Computed values

ordered W0.5Mo0.5N (P3m1), ε_biax = -4.5% in the (0001) plane, all other strains zero | DFT (r2SCAN) | calculated bandgap energy: 0.00 eV
YSc2In2N5 (Imm2), +0.8% biaxial strain in the (001) plane | DFT-PBEsol | lowest ω_opt(Γ) (< 0 if imaginary): 97.93 cm-1
C3Ru4Si (R3) | PET-OMat-S (machine-learned potential) (remark: without LO-TO splitting) | highest optical phonon frequency at Γ: 680 cm-1
ordered Si0.5Ge0.5O2 (P21/c), ε_biax = +2.25% in the (001) plane, all other strains zero | DFT (r2SCAN) | harmonic mean of the directional hole effective masses: 1.350 m_0 | energy relative to the unstrained structure: 14.95 meV per atom | mean in-plane stress (negative in compression): 12.41 GPa
Cs2H6MnTl (Fm-3m) | DFT-PBEsol (remark: doubtful) | D(E) averaged from about 0.2 eV below to about 0.2 eV above E_F: 0.431 states/eV per atom
ordered CdS0.75Se0.25 (P3m1), at 2 GPa | DFT-PBE | lowest ω_opt(Γ) (< 0 if imaginary): 28.20 cm-1
AgCl8CuSc2 (P-4), ε_biax = +4.5% in the (110) plane, all other strains zero | DFT-PBEsol | mean nearest-neighbour (NN) spacing: 2.339 Å | shortest center-to-vertex distance in the Sc coordination polyhedron: 2.344 Å | maximum first-shell bond length around scandium: 2.355 Å
TiVC2 (Pmmm) | DFT-PBE | calculated bandgap energy: 0.00 eV
Ga2In4SSe5, two-dimensional crystal | DFT-PBE (remark: doubtful) | ionization energy: 5.98 eV
Rb2PtC2 (P-3m1) | DFT-PBE (remark: without LO-TO splitting) | highest optical phonon frequency at Γ: 1776 cm-1; vs experimental value: highest zone-centre phonon 1833 cm⁻¹ (powder, Raman)
ilmenite CdO3Sn | MACE-MPA-0+D3(BJ) (machine-learned potential) | cell volume per atom: 13.2 A^3/atom
VZr2 (P-6m2) | DFT-PBEsol | D(E) averaged from about 0.2 eV below to about 0.2 eV above E_F: 1.316 states/eV per atom
Ag3BO3 (R32), +2.4% strain along [0001], no Poisson relaxation | DFT (r2SCAN) | mean nearest-neighbour (NN) spacing: 1.721 Å | shortest center-to-vertex distance in the B coordination polyhedron: 1.377 Å | maximum first-shell bond length around boron: 1.377 Å
CdZnSe2 (P3m1) | DFT-PBEsol | formation energy from the elements: -0.59 eV atom⁻¹
TaTiW2 (P-3m1), uniaxial strain ∥ [11-20]: +2% | EAM (force field) | cell volume per atom: 16.9 A^3/atom
MnScSi (P-62m), antiferromagnetic order between adjacent (0001) planes | DFT-PBEsol | net magnetization: 0.00 μB per atom
Cs2I6KSc (Fm-3m) | DFT-PBE | cell volume per atom: 49.6 A^3/atom
wurtzite ZnS (P63mc), -1% biaxial strain in the (0001) plane | PBE0@PBE | calculated bandgap energy: 4.14 eV; vs experimental value: unstrained ZnS (2H, P63mc): band gap 3.91 eV (2 K, gap at Gamma)
ordered PtSb0.5As0.5 (P-6m2), -1% (0001) biaxial strain | DFT-PBE (remark: doubtful: the average over energy may be far from the value at the Fermi level itself, and can even change the other way) | D(E) averaged from about 0.2 eV below to about 0.2 eV above E_F: 0.498 states/eV per atom
BaCuFeO5Y (P4mm), ε_biax = -1.5% in the (001) plane, all other strains zero | DFT-PBE (remark: doubtful) | spin polarisation of the electronic states near the Fermi level: -19.92 % | mean in-plane stress (negative in compression): -6.293 GPa
FeSeTe3Ti2 (Cm) | PET-OMat-S (machine-learned potential) (remark: without LO-TO splitting) | highest optical phonon frequency at Γ: 271 cm-1
FePt (R-3m), ε_biax = -3% in the (0001) plane, all other strains zero | DFT-PBEsol (remark: not the ground state) | mean nearest-neighbour (NN) spacing: 2.515 Å | shortest center-to-vertex distance in the Pt coordination polyhedron: 2.590 Å | maximum first-shell bond length around platinum: 2.860 Å
GeO2 (C2221) | DFT-PBEsol | lowest ω_opt(Γ) (< 0 if imaginary): -65.22 cm-1
HfVTi2O8 (P422) | DFT-PBE | largest atomic spin magnetic moment: 1.048 Bohr magnetons
CO4Si (I41md), uniaxial strain ∥ [110]: -2.4% | DFT-PBEsol | cell volume per atom: 9.5 A^3/atom
MoS6Sn2 (C2/m), -2.4% (001) biaxial strain | rev-vdW-DF2 | D(E) averaged from about 0.2 eV below to about 0.2 eV above E_F: 0.423 states/eV per atom | spin polarisation of the electronic states near the Fermi level: 32.75 % | largest atomic spin magnetic moment: 0.485 Bohr magnetons | energy relative to the unstrained structure: 8.191 meV per atom | mean in-plane stress (negative in compression): -2.576 GPa
BiInN4Sc2 (P4/mmm), using the YSc2InN4 cell parameters | SevenNet-0 (machine-learned potential) | bulk modulus K: 204 GPa
CoAlCu2 (P4mm) | MACE-MPA-0 (machine-learned potential) | lowest ω_opt(Γ) (< 0 if imaginary): 160.1 cm-1
ClINi, two-dimensional crystal, +2.4% in-plane biaxial strain | DFT-PBEsol (remark: doubtful: the run may have ended in a false, metastable or unconverged electronic or spin state) | electron work function: 4.77 eV
Cu2InGaS4 (I-4) | DFT-PBE | harmonic mean of the directional hole effective masses: 0.225 m_0
N5Sc3Y2 (Immm) | DFT-PBEsol | bulk modulus K: 192 GPa
MoP (P-6m2) | vdW-DF-C09 (remark: without LO-TO splitting) | highest optical phonon frequency at Γ: 412 cm-1; vs experimental value: highest zone-centre phonon 409 cm⁻¹ (single crystal, Raman at room temperature)